Simulation summary

Task: estimate the PBE+SOC result for WIr (P4/mmm).
Answer: calculated band gap 0.00 eV

Task: estimate the DFT (PBE) result for GaAlBN₃ (P3m1) (at 2.5 GPa).
Answer: calculated band gap 2.89 eV

Task: estimate the DFT (PBEsol) result for SnSi7C5Ge3 (Pm).
Answer: calculated band gap 0.00 eV

Task: estimate the PW91 result for CoAg (P6̄m2).
Answer: calculated band gap 0.00 eV

Q: What does revTPSS give for a freestanding sheet of Ga₂SeS?
A: The calculated band gap is 2.21 eV.

Q: What does DFT (PBE) give for tetragonal barium metatitanate (biaxially strained by +1.2% in the (110) plane)?
A: The calculated band gap is 1.82 eV.
Experiment gives unstrained BaTiO3 (tetragonal, P4mm) a band gap of 3.3 eV.

Q: What does DFT (PBEsol) give for TiSiO₄ (titanium orthosilicate) (F4̄3m)?
A: The calculated band gap is 4.17 eV.

Task: estimate the r2SCAN+D3(BJ) result for Ga6Se2Te7 (C2/m).
Answer: calculated band gap 0.00 eV

Q: What does HSE03 give for Ge₃SeTe₂ (C2/m) (at 4 GPa)?
A: The calculated band gap is 0.17 eV.

Task: estimate the TPSS result for GaAlN₂ (P3m1).
Answer: calculated band gap 2.69 eV

Task: estimate the GLLB-SC result for AlGaO₃ (R3̄) (biaxially strained by +3% in the (0001) plane).
Answer: calculated band gap 5.86 eV
In the lab, AlGaO3 (alloy, R-3c) shows a band gap of 6.45 eV (film, XPS energy-loss onset).

Task: estimate the DFT (PBEsol) result for NaGe₃P₃ (Pmc2₁) (biaxially strained by -1% in the (001) plane).
Answer: calculated band gap 1.04 eV
Experimentally, unstrained NaGe3P3 (Pmc21) has a band gap of 2.06 eV (powder, diffuse reflectance).